Simulation summary

Compound, Symmetry, System, Theory, Remark, Result, experiment
RuCoSi4, R-3m, -, r²SCAN, -, lattice parameter along the a axis 3.776 Å; lattice constant c 39.80 Å; mass density 5.521 g/cm3; mean nearest-neighbour (NN) spacing 2.331 Å, -
SiV₅, "Cmmm, orthorhombic", at a pressure of 5 GPa, r²SCAN, -, lattice parameter along the a axis 4.039 Å; unit cell dimension b 12.21 Å; lattice constant c 3.102 Å; mass density 6.139 g/cm3; mean nearest-neighbour (NN) spacing 2.518 Å; mean distance d_avg of the 12 nearest atoms from the V site 2.661 Å, -
IrO₂ (iridium(IV) oxide), "Pa-3, cubic", at a pressure of 5 GPa, r²SCAN, -, lattice parameter along the a axis 4.878 Å; mass density 12.83 g/cm3; mean nearest-neighbour (NN) spacing 1.996 Å; shortest Ir–X distance (X in the first shell) 1.996 Å; largest Ir–ligand distance in the first coordination shell 1.996 Å; relative volume variation -1.469 %, "IrO2 (tetragonal, P42/mnm) at ambient pressure: density 11.7 g/cm³ (298 K)"
F₃NS, "Pnma, orthorhombic", at a pressure of 6 GPa, HSE06+D3, -, lattice parameter along the a axis 6.652 Å; unit cell dimension b 5.578 Å; lattice constant c 6.360 Å; mass density 2.901 g/cm3; mean nearest-neighbour (NN) spacing 1.476 Å; shortest N–X distance (X in the first shell) 1.397 Å, -
TaW2S4Se2, P3m1, +1.5% biaxial strain in the (0001) plane, r2SCAN+D3(BJ), -, lattice parameter along the a axis 3.308 Å; lattice constant c 19.28 Å; mass density 7.589 g/cm3; mean nearest-neighbour (NN) spacing 2.480 Å; shortest S–X distance (X in the first shell) 2.438 Å; largest S–ligand distance in the first coordination shell 2.439 Å, -
Ga7P2As3Sb2, Cm, -, r²SCAN, -, lattice parameter along the a axis 29.00 Å; unit cell dimension b 4.059 Å; lattice constant c 5.726 Å; mass density 5.119 g/cm3; mean nearest-neighbour (NN) spacing 2.442 Å; β (conventional cell) 101.4 °, -
AlFe₂Mn, "F-43m, cubic", -, r²SCAN, not the ground state, lattice parameter along the a axis 5.857 Å; mass density 6.400 g/cm3; mean nearest-neighbour (NN) spacing 2.536 Å, -
C₅Ge₆Si₅, "Cm, monoclinic", at a pressure of 2 GPa, GGA-PBEsol, -, lattice parameter along the a axis 13.61 Å; unit cell dimension b 3.074 Å; lattice constant c 12.65 Å; mass density 4.625 g/cm3; mean nearest-neighbour (NN) spacing 1.936 Å; shortest Si–X distance (X in the first shell) 1.853 Å, -
RuIr8, I4/mmm, -, r²SCAN, -, lattice parameter along the a axis 8.156 Å; lattice constant c 3.844 Å; mass density 21.28 g/cm3; mean nearest-neighbour (NN) spacing 2.698 Å; shortest Ru–X distance (X in the first shell) 2.703 Å; largest Ru–ligand distance in the first coordination shell 2.707 Å, -
Sc2Cu2Ga, P4/mbm, +1.2% uniaxial strain along [110], r²SCAN, -, lattice parameter along the a axis 6.934 Å; lattice constant c 3.518 Å; mass density 5.630 g/cm3; mean nearest-neighbour (NN) spacing 2.587 Å; shortest Ga–X distance (X in the first shell) 2.728 Å; largest Ga–ligand distance in the first coordination shell 2.751 Å, -
Co₃Cr, "I4/mmm, tetragonal", -0.5% equibiaxial strain in (001), GGA-PBEsol, doubtful, lattice parameter along the a axis 3.430 Å; lattice constant c 6.917 Å; mass density 9.338 g/cm3; mean nearest-neighbour (NN) spacing 2.425 Å; shortest Cr–X distance (X in the first shell) 2.425 Å; largest Cr–ligand distance in the first coordination shell 2.435 Å, -
La₂NiO₆Zn, "R-3, rhombohedral", -, r²SCAN, -, lattice parameter along the a axis 5.511 Å; lattice constant c 13.15 Å; mass density 7.171 g/cm3; mean nearest-neighbour (NN) spacing 2.008 Å, -
S₇Sn₃TeZr, "Pm, monoclinic", -, r2SCAN+D3(BJ), -, lattice parameter along the a axis 8.920 Å; unit cell dimension b 3.669 Å; lattice constant c 8.981 Å; mass density 4.523 g/cm3; mean nearest-neighbour (NN) spacing 2.580 Å; β (conventional cell) 93.18 °, -
NbPtS₂Te₂, "P2/m, monoclinic", -, rev-vdW-DF2, -, lattice parameter along the a axis 5.832 Å; unit cell dimension b 3.431 Å; lattice constant c 6.885 Å; mass density 7.590 g/cm3; mean nearest-neighbour (NN) spacing 2.561 Å; β (conventional cell) 105.3 °, -
D019 Fe₃Ga, "P6₃/mmc, hexagonal", -, GGA-PBEsol, -, lattice parameter along the a axis 5.094 Å; lattice constant c 4.113 Å; mass density 8.526 g/cm3; mean nearest-neighbour (NN) spacing 2.469 Å; shortest Ga–X distance (X in the first shell) 2.548 Å; largest Ga–ligand distance in the first coordination shell 2.563 Å, -
Pt₂S₂SeTe, "P1, triclinic", "ordering with Cm symmetry, 46% of pairs unlike", rev-vdW-DF2, -, lattice parameter along the a axis 3.771 Å; unit cell dimension b 6.188 Å; lattice constant c 6.192 Å; mass density 9.083 g/cm3; mean nearest-neighbour (NN) spacing 2.501 Å, -
CoFe₄Mn₃, "P2/m, monoclinic", at a pressure of 20 GPa, GGA-PBEsol, -, lattice parameter along the a axis 2.331 Å; unit cell dimension b 3.854 Å; lattice constant c 8.887 Å; mass density 9.324 g/cm3; mean nearest-neighbour (NN) spacing 2.321 Å; shortest Co–X distance (X in the first shell) 2.331 Å, -
CoO₄Pt₃, "Cc, monoclinic", -, PBE+U, -, lattice parameter along the a axis 8.192 Å; unit cell dimension b 8.182 Å; lattice constant c 5.802 Å; β (conventional cell) 90.10 °, -
MgPbSSe, "P-6m2, hexagonal", -0.8% equibiaxial strain in (0001), GGA-PBEsol, -, lattice parameter along the a axis 3.888 Å; lattice constant c 13.89 Å; mass density 6.255 g/cm3; mean nearest-neighbour (NN) spacing 2.788 Å; shortest Se–X distance (X in the first shell) 2.712 Å; largest Se–ligand distance in the first coordination shell 3.036 Å, -
SiO₂ (silicon(IV) oxide), "P2₁, monoclinic", -, GGA-PBEsol, doubtful, lattice parameter along the a axis 5.007 Å, -
Zn2InSb2, I4/mmm, -, r²SCAN, -, lattice parameter along the a axis 4.041 Å; lattice constant c 15.51 Å; mass density 6.412 g/cm3; mean nearest-neighbour (NN) spacing 2.883 Å; shortest Sb–X distance (X in the first shell) 2.725 Å; largest Sb–ligand distance in the first coordination shell 2.725 Å, -
Ge₃H₃O₆Sc, "R3m, rhombohedral", -, r²SCAN, -, lattice parameter along the a axis 11.32 Å; lattice constant c 4.952 Å; mass density 3.280 g/cm3; mean nearest-neighbour (NN) spacing 1.405 Å, -
Fe₃Ge, "Fm-3m, cubic", +1% [111] uniaxial strain, GGA-PBEsol, -, lattice parameter along the a axis 5.644 Å; mass density 8.873 g/cm3; mean nearest-neighbour (NN) spacing 2.437 Å; shortest Ge–X distance (X in the first shell) 2.437 Å; largest Ge–ligand distance in the first coordination shell 2.464 Å; average transverse strain -0.235 %, "Fe3Ge (Fm-3m): a = 5.77 Å (nanostructure, HAADF-STEM)"
Ag₂Au₄In₃, "C2/m, monoclinic", -, GGA-PBEsol, -, lattice parameter along the a axis 9.345 Å; unit cell dimension b 3.271 Å; lattice constant c 11.35 Å; mass density 13.13 g/cm3; mean nearest-neighbour (NN) spacing 2.782 Å; β (conventional cell) 100.8 °, -
Ta3W2, I4/mmm, -, r²SCAN, -, lattice parameter along the a axis 3.239 Å; lattice constant c 16.23 Å; mass density 17.76 g/cm3; mean nearest-neighbour (NN) spacing 2.779 Å, -
Ga3Al2N4P, R3m, +2.4% uniaxial strain along [0001], r²SCAN, -, lattice parameter along the a axis 3.246 Å; lattice constant c 41.73 Å; mass density 4.580 g/cm3; mean nearest-neighbour (NN) spacing 1.977 Å; shortest Ga–X distance (X in the first shell) 1.965 Å; largest Ga–ligand distance in the first coordination shell 1.995 Å, -
Fe₅NiPdPt, "Amm2, orthorhombic", +0.5% equibiaxial strain in (001), GGA-PBEsol, -, lattice parameter along the a axis 3.681 Å; unit cell dimension b 7.433 Å; lattice constant c 7.167 Å; mass density 10.83 g/cm3; mean nearest-neighbour (NN) spacing 2.559 Å; shortest Pt–X distance (X in the first shell) 2.553 Å, -
CoCu₁₆Ru, "C2/m, monoclinic", -, GGA-PBEsol, -, lattice parameter along the a axis 8.377 Å; unit cell dimension b 7.574 Å; lattice constant c 7.177 Å; mass density 9.496 g/cm3; mean nearest-neighbour (NN) spacing 2.507 Å; β (conventional cell) 115.3 °, -
Sb₈Sc₃Y₅, "R-3m, rhombohedral", -, r²SCAN, -, lattice parameter along the a axis 8.623 Å; lattice constant c 21.10 Å; mass density 5.696 g/cm3; mean nearest-neighbour (NN) spacing 3.019 Å, -
Bi₈S₅Se, "C2/m, monoclinic", -, r2SCAN+D3(BJ), -, lattice parameter along the a axis 26.75 Å; unit cell dimension b 4.184 Å; lattice constant c 7.234 Å; mass density 7.871 g/cm3; mean nearest-neighbour (NN) spacing 2.868 Å; β (conventional cell) 95.07 °, -
Bi₃SbSeTe₅, "R3m, rhombohedral", at a pressure of 0.5 GPa, HSE06+D3, -, lattice parameter along the a axis 4.292 Å; lattice constant c 60.84 Å; mass density 7.522 g/cm3; mean nearest-neighbour (NN) spacing 3.016 Å; shortest Sb–X distance (X in the first shell) 2.984 Å; largest Sb–ligand distance in the first coordination shell 3.133 Å, -
Fe2CoNi5, Pmmm, +1.2% uniaxial strain along [001], GGA-PBEsol, -, lattice parameter along the a axis 3.448 Å; unit cell dimension b 3.516 Å; lattice constant c 7.005 Å; mass density 9.075 g/cm3; mean nearest-neighbour (NN) spacing 2.453 Å; shortest Co–X distance (X in the first shell) 2.446 Å, -